Compound  Space group  System  Functional  Remark  Result  observed
Mg2In  I4/mmm, No. 139  -  GGA-PBEsol  -  ρ(300 K) 5.1 uOhm cm  -
ZrPdGeSi  Pmn21  -  r²SCAN  -  E_f -0.57 eV atom⁻¹  -
Cu2TiCl6  R3, No. 146  constrained to the Cu2SnCl6 lattice  HSE06+D3(BJ)  -  calculated VBM–CBM gap 2.09 eV  -
δ-Ga2O3  -  -  r²SCAN  -  cell volume per atom 9.9 Å³/atom  Ga2O3 (C2/m): volume = 10.44 Å³/atom (273 K, diffraction)
Sc2SeI4  I4/mmm, No. 139  -  PET-OMAD-S (machine-learned potential)  -  cell volume per atom 28.9 Å³/atom  -
MgPd2Ga  P4/mmm, No. 123  -  HISS  doubtful: it relaxed to a cell whose proportions differ from the given one's by over 8%  elastic stiffness c13 115.8 GPa; elastic stiffness c33 168.7 GPa; elastic stiffness c44 59.09 GPa; polycrystalline Poisson's ratio ν (Hill average) 0.365; longitudinal wave speed cL in a polycrystal 4.643 km/s; polycrystalline transverse sound velocity 2.143 km/s  -
VNi2Al2Ga  I4/mmm  -  GGA-PBEsol  -  E_f -0.48 eV atom⁻¹  -
1T-HfSe2  P-3m1, No. 164  +1% axial strain in the [0001] direction  rev-vdW-DF2  -  cell volume per atom 25.1 Å³/atom  -